First-principles data

At the HSE06 hybrid DFT level, tetragonal SnFr2I4 in I4/mmm shows an energy of formation of -1.25 eV/atom.

At the HSE06 hybrid DFT level, monoclinic Sc5GeSe5 in C2/m shows an energy of formation of -1.77 eV/atom.

According to DFT (PBEsol), Zr4Ti4CuAg3 in I4mm has an energy of formation of -0.07 eV/atom.

According to PET-MAD-S 1.6+D3(BJ) (machine-learned potential), Cs2PtF4Cl2 in I4/mmm has an energy of formation of -2.14 eV/atom.

Experiment gives HfO2 (P21/c) a formation enthalpy of -1144.7 kJ/mol, or -3.9547 eV/atom (monoclinic, 298 K). At the r²SCAN+D3(BJ) level, monoclinic hafnium dioxide in P2_1/c shows an energy of formation of -3.84 eV/atom.

At the HSE06 hybrid DFT level, tetragonal GaInPd2Ca in P4/nmm (remark: doubtful: it includes the strain energy of another functional's geometry) shows an energy of formation of -0.80 eV/atom.

At the PET-OMAD-S (machine-learned potential) level, Sr3SeTeS in C2/m shows an energy of formation of -1.97 eV/atom.

At the r²SCAN+SOC level, Fr2Pd3Te4 in Fmmm (remark: doubtful: it includes the strain energy of another functional's geometry) shows an energy of formation of -0.74 eV/atom.

Measurements on KNbO3 (orthorhombic perovskite, Amm2) find a formation enthalpy of -1336 kJ/mol (powder, 298 K, oxide melt solution calorimetry with thermochemical cycle). According to WC, rhombohedral KNbO3 (potassium niobium oxide) in R-3 (remark: doubtful: it includes the strain energy of another functional's geometry) has an energy of formation of -2.57 eV/atom.

According to DFT (PBEsol), orthorhombic Pd2PtZr in Cmcm has an energy of formation of -0.93 eV/atom.

At the HSE06 hybrid DFT level, monoclinic Pt4La3Ge2 in C2/m (remark: doubtful: it includes the strain energy of another functional's geometry) shows an energy of formation of -1.19 eV/atom.

According to DFT-LDA, monoclinic Al3Sc2SiGe in Cm has an energy of formation of -0.57 eV/atom.

At the DFT (PBEsol) level, Nb6TeS in Pm-3 shows an energy of formation of -0.23 eV/atom.

At the DFT (PBEsol) level, tetragonal CoLaSb2 in P4/nmm shows an energy of formation of -0.69 eV/atom.

At the HSE06+D3(BJ) level, a sheet of TiGeTe4 in Cmc21 (1 layer) (remark: doubtful: it includes the strain energy of another functional's geometry) shows an energy of formation of -0.28 eV/atom.

According to HSE06 hybrid DFT, monoclinic CoSc2SiGe in C2/m (remark: doubtful: it includes the strain energy of another functional's geometry) has an energy of formation of -0.79 eV/atom.

At the r2SCAN meta-GGA level, orthorhombic Al4SrBaO8 in Imm2 shows an energy of formation of -3.34 eV/atom.

At the r2SCAN meta-GGA level, tetragonal ZnRuHf2 in P4/mmm shows an energy of formation of -0.52 eV/atom.

At the optB86b-vdW level, trigonal CuNi3Ti2 in P-3m1 (remark: doubtful: it includes the strain energy of another functional's geometry) shows an energy of formation of -0.35 eV/atom.

At the r2SCAN meta-GGA level, orthorhombic GaV3N in Cmcm shows an energy of formation of -0.78 eV/atom.

At the r2SCAN meta-GGA level, tetragonal MgRa2F6 in I4/mmm shows an energy of formation of -4.01 eV/atom.

According to HSE06 hybrid DFT, SrCdNi6O8 in Pm-3 (remark: doubtful: it includes the strain energy of another functional's geometry) has an energy of formation of -1.32 eV/atom.

According to PET-OMAD-S (machine-learned potential), tetragonal GaAl2In5Ba2 in P-4m2 has an energy of formation of -0.35 eV/atom.

Experimentally, SrSO3 (phase not stated) has a formation enthalpy of -1177 kJ/mol (298 K). At the DFT (PBEsol) level, monoclinic SrSO3 (strontium sulphite) in P2_1/m shows an energy of formation of -2.29 eV/atom.

According to HSE06 hybrid DFT, monoclinic MoTiZr2Se8 in C2/m (remark: doubtful: it includes the strain energy of another functional's geometry) has an energy of formation of -1.11 eV/atom.

At the HSE06 hybrid DFT level, Hf2V3Fe in P63/mmc (remark: doubtful: it includes the strain energy of another functional's geometry) shows an energy of formation of 0.08 eV/atom.

According to TM, monoclinic Y5TeSe5 in C2/m (remark: doubtful: it includes the strain energy of another functional's geometry) has an energy of formation of -1.83 eV/atom.

At the DFT (PBEsol) level, hexagonal PbCuEr in P6_3mc shows an energy of formation of -0.40 eV/atom.

At the HSE06 hybrid DFT level, trigonal WNbHfC3 in P3m1 (remark: doubtful: it includes the strain energy of another functional's geometry) shows an energy of formation of -0.53 eV/atom.

At the DFT (PBEsol) level, monoclinic GeSi5 in P2_1/m shows an energy of formation of 0.01 eV/atom.

At the HSE06 hybrid DFT level, Hf2TaC2N in P3m1 (remark: doubtful: it includes the strain energy of another functional's geometry) shows an energy of formation of -1.16 eV/atom.

At the PET-OMAD-S (machine-learned potential) level, Nb4Ru in R-3m shows an energy of formation of -0.15 eV/atom.